NaAlSnTe2Se2 (space group C2); PET-OMat-S (machine-learned potential); E_form: -0.6 eV/atom
tantalum monoarsenide (space group P-62m); RPA@r2SCAN; E_form: 0.0 eV/atom
Ba2SCl2 (space group P-3m1); RPA@r2SCAN; E_form: -2.7 eV/atom
lautite (CuAsS) (space group Pnma); HSE06; E_form: -0.3 eV/atom; vs experimental value: formation enthalpy -64.11 kJ/mol (298 K, EMF with Cu+ solid electrolyte)